PBEsol gives hexagonal WMoC$_2$ (space group P6$_3$/mmc) ((0001) plane strained biaxially by -1.5%) a volume of 10 Å³ per atom.
PBE predicts that argutite (germania) (P = 5 GPa) has a volume of 10 Å³ per atom. When GeO2 (P42/mnm) at ambient pressure is measured, the volume is 9.26 Å³/atom (diffraction).
LDA gives Sn5Ge3O8 (space group Cm) a volume of 16 Å³ per atom.
WC predicts that HfSnO4 (space group Cmmm) has a volume of 13 Å³ per atom.
vdW-DF predicts that spinel LiV$_2$O$_4$ (initial structure: Imma) has a volume of 11 Å³ per atom. Experimentally, LiV2O4 (Fd-3m) has a volume of 10.00 Å³/atom (295 K, diffraction).
spline MEAM (force field) gives open-framework silicon (Si24) (space group Cmcm) (P = 4 GPa) a volume of 20 Å³ per atom. When Si (Fd-3m) at ambient pressure is measured, the volume is 20.02 Å³/atom (diffraction).
PBE predicts that cubic LaFeS$_3$ (space group Pm$\bar{3}$m) has a volume of 19 Å³ per atom.
PBEsol gives hexagonal CsCuI$_3$ (space group P6$_3$/mmc) a volume of 35 Å³ per atom.